formula; space group; system; functional; remark; result; expt.
AsGa; P63mc; on the lattice of GaP; DFT (PBE); doubtful; static dielectric constant 13; unstrained AsGa (phase not stated): static permittivity 12.9 (at 10 GHz, substrate)
H4Li2Pt; I4/mmm; -; r²SCAN+rVV10; -; calculated minimum vertical band gap 2.642 eV; -
O5TiW; I4mm; on the lattice of HfWO5; DFT (PBE); -; "average nearest-neighbour interatomic distance 1.903 Å; average nearest-neighbor distance at the 5-coordinate Ti site 1.983 Å"; -
AlGa; P4/mmm; at 6 GPa; MACE-MPA-0 (machine-learned potential); without LO-TO splitting; highest optical phonon frequency at Γ 270 cm-1; -
Cr2O3S3Y2; P-4m2; on the lattice of Y2Ti2O3S3; DFT-LDA; doubtful; net magnetic moment μ 0.6 Bohr magnetons per atom; -
GePd3SnZn3; Pm; +3.6% biaxial strain in the (001) plane; DFT (PBE); -; DOS near EF (about ±0.2 eV) 0.319 states/eV per atom; -
ordered Hf0.25Ti0.75O2; Cm; +2.4% biaxial strain in the (001) plane; MACE-MPA-0 (machine-learned potential); -; cell volume per atom 13 Å3/atom; -
ordered In0.125Ga0.75Al0.125N; Pm; +0.5% biaxial strain in the (010) plane; DFT (PBEsol); -; "strain energy per atom 0.669 meV/atom; mean in-plane stress σ∥ (positive = tensile) 1.816 GPa"; -
HfW3S4O4; Cmmm; on the lattice of HfTi3S4O4; DFT (PBE); -; calculated energy band gap 0.0 eV; -
Ta2NbN3; R32; -1.6% biaxial strain in the (10-10) plane; r2SCAN meta-GGA; -; "strain energy per atom 14.31 meV/atom; mean in-plane stress σ∥ (positive = tensile) -13.42 GPa"; -
CrS2Se2V; P3m1; -; DFT-LDA; -; "DOS near EF (about ±0.2 eV) 0.491 states/eV per atom; degree of spin polarisation around EF -10.83 %; maximum spin magnetic moment on a single atom 0.344 Bohr magnetons"; -
As2B3P; Imm2; +0.8% biaxial strain in the (100) plane; r2SCAN meta-GGA; -; "a-axis length 3.317 Å; unit cell dimension b 10.05 Å; c lattice constant 4.740 Å; mass density 4.483 g/cm³; average nearest-neighbour interatomic distance 2.006 Å; minimum first-shell coordination distance d_min of As 2.063 Å"; -
NbSSe; R3m; on the lattice of ReSSe; DFT-LDA; -; "DOS near EF (about ±0.2 eV) 1.134 states/eV per atom; average Fermi velocity 1.839 10⁵ m/s"; -
ordered K0.5Li0.5NbO3; R3m; R3m order with 40% unlike pairs; SevenNet-l3i5 (machine-learned potential); -; cell volume per atom 17 Å3/atom; -
AgF2Li; R-3m; -; DFT (PBE); -; "frequency of the lowest Γ-point optical mode (negative values denote imaginary frequencies) 88.79 cm-1; mean electronic dielectric constant ε∞ 3.827; isotropically averaged refractive index n(λ → ∞) 1.956; optical anisotropy Δn (ne − no) -0.254"; -
Se4SnTa; P-3m1; -3% biaxial strain in the (0001) plane; PBE+D3(BJ); -; out-of-plane strain normal to (0001) 1.683 %; -
SnSiGe2; P-4m2; -; DFT (PBEsol); -; cell volume per atom 25 Å3/atom; -
LuO4P; P6222; -; PBE+D3(BJ); doubtful: it includes the strain energy of another functional's geometry; formation energy -2.9 eV atom⁻¹; LuO4P (I41/amd): formation enthalpy -1956 kJ/mol (powder, 298.15 K, oxide-melt solution calorimetry)
Cd3O10Se3; P21; -3% biaxial strain in the (010) plane; PET-MAD-S 1.6 (machine-learned potential); -; cell volume per atom 14 Å3/atom; unstrained Cd3O10Se3 (P21): volume 14.24 Å³/atom (293 K, diffraction)
HfSiC2; P63mc; +1.6% biaxial strain in the (0001) plane; DFT (PBEsol); -; cell volume per atom 13 Å3/atom; -
C4CrNbTa4; C2/m; -; DFT (PBE); -; cell volume per atom 12 Å3/atom; -
Au2Ca2Pb; P4/mbm; +2% uniaxial strain along [110]; MACE-MPA-0 (machine-learned potential); -; "strain energy per atom 1.535 meV/atom; applied uniaxial stress (σ > 0 for tension) 0.953 GPa"; -
Hf4N5Nb; I4/mmm; +4.5% biaxial strain in the (001) plane, other dimensions held; DFT (PBEsol); -; "DOS near EF (about ±0.2 eV) 0.383 states/eV per atom; strain energy per atom 91.46 meV/atom; mean in-plane stress σ∥ (positive = tensile) 25.93 GPa"; -
ordered Ta0.5Nb0.5WS4; Pmm2; +3% biaxial strain in the (010) plane; GFN1-xTB (tight binding); -; calculated energy band gap 0.0 eV; -
BrClCs2I4Sn; I4mm; +3% biaxial strain in the (001) plane, other dimensions held; DFT-LDA; -; "strain energy per atom 10.04 meV/atom; mean in-plane stress σ∥ (positive = tensile) 1.342 GPa"; -
Hf2N4Si; Imma; -; PBE0@PBE; -; calculated energy band gap 2.9 eV; -
CdI2-type Br2Mg; -; -; PBE+rVV10L; -; "VRH shear modulus G 9.28 GPa; VRH Young's modulus 23.50 GPa; second-order elastic constant C11 56.45 GPa; second-order elastic constant C12 15.70 GPa; second-order elastic constant C13 5.02 GPa"; -
Mo2ScV; P2/m; -; optB88-vdW; -; "DOS near EF (about ±0.2 eV) 1.019 states/eV per atom; average Fermi velocity 3.796 10⁵ m/s"; -
ordered Ta0.5Nb0.5WAl6; Pmmm; -; DFT (PBEsol); -; DOS near EF (about ±0.4 eV) 0.410 states/eV per atom; -
bct C; I4/mmm; -; PET-OMAD-S (machine-learned potential); -; "second-order elastic constant C44 441.2 GPa; Voigt-Reuss-Hill Poisson ratio ν_VRH 0.109; estimated Vickers hardness (empirical correlation) 62.98 GPa; longitudinal sound speed in the polycrystalline material 16.82 km/s; transverse acoustic velocity vT in polycrystalline form 11.14 km/s; Debye temperature derived from elastic moduli 2004 K"; "C (Fd-3m): transverse speed of sound 12.35 km/s (295 K, Voigt-Reuss-Hill average of measured elastic constants), Debye temperature 2230 K (compiled low-temperature limit); C (diamond, Fd-3m): Poisson's ratio 0.07 (298 K), hardness 8000 kgf/mm², longitudinal speed of sound 18 km/s (average value)"
tetragonal CsAuCl3 perovskite; I4/mmm; -; HSE06@PBE; -; calculated minimum vertical band gap 1.399 eV; -
HfTiV2O8; Cm; -; PET-OMat-S (machine-learned potential); -; frequency of the lowest Γ-point optical mode (negative values denote imaginary frequencies) -94.52 cm-1; -